Computed values

## SnCaSrGeSe4 (P1, #1)
DFT-PBEsol results
remark: doubtful: it relaxed to a cell whose proportions differ from the given one's by over 8%
cell volume per atom: 26.8 Å³/atom

## Ca3SbBrCl2 (P4/mmm, #123)
r2SCANh results
cell volume per atom: 31.0 Å³/atom

## SnSr2O4 (Fddd, #70)
MACE-MPA-0 (machine-learned potential) results
cell volume per atom: 18.1 Å³/atom

## CoRhMnGe (F-43m, #216), uniaxial strain ε = +1% along [111]
DFT (LDA) results
cell volume per atom: 12.2 Å³/atom

## Pt2MnZr (P4/mmm, #123)
PET-OMat-S (machine-learned potential) results
cell volume per atom: 16.0 Å³/atom

## GaIr3C (Pm-3m, #221)
MACE-MPA-0 (machine-learned potential) results
cell volume per atom: 13.4 Å³/atom

## HgCoTi4 (P4/mmm, #123)
mBEEF results
cell volume per atom: 16.1 Å³/atom

## NaLuO2 (I41/amd)
DFT (r2SCAN) results
cell volume per atom: 12.8 Å³/atom

## BaVS3 (Pm-3m), at 2 GPa
PET-OMat-S (machine-learned potential) results
cell volume per atom: 21.0 Å³/atom
observed: BaVS3 (P63/mmc) at ambient pressure: volume = 21.97 Å³/atom (diffraction)

## Ca2LaInS4 (P2/m), -1.2% biaxial strain in the (001) plane
DFT-PBEsol results
cell volume per atom: 24.2 Å³/atom

## Ni2RhW (P4/mmm, #123)
r2SCAN+rVV10 results
cell volume per atom: 12.4 Å³/atom

## PbSn4Se5 (I4/m, #87)
SG4 results
cell volume per atom: 26.5 Å³/atom

## C7H3BrN4 (P21), at 1.5 GPa
rVV10 results
remark: doubtful: the cell isn't fully relaxed
cell volume per atom: 11.3 Å³/atom

## Cu2B2S3Se (Pc, #7), uniaxial strain ε = -1.5% along [100]
DFT (r2SCAN) results
cell volume per atom: 14.6 Å³/atom

## GeSe2 (P4_12_12, #92)
hybrid DFT (HSE06) results
cell volume per atom: 28.3 Å³/atom

## In2YRbBr6 (R3, #146)
SevenNet-l3i5 (machine-learned potential) results
cell volume per atom: 42.6 Å³/atom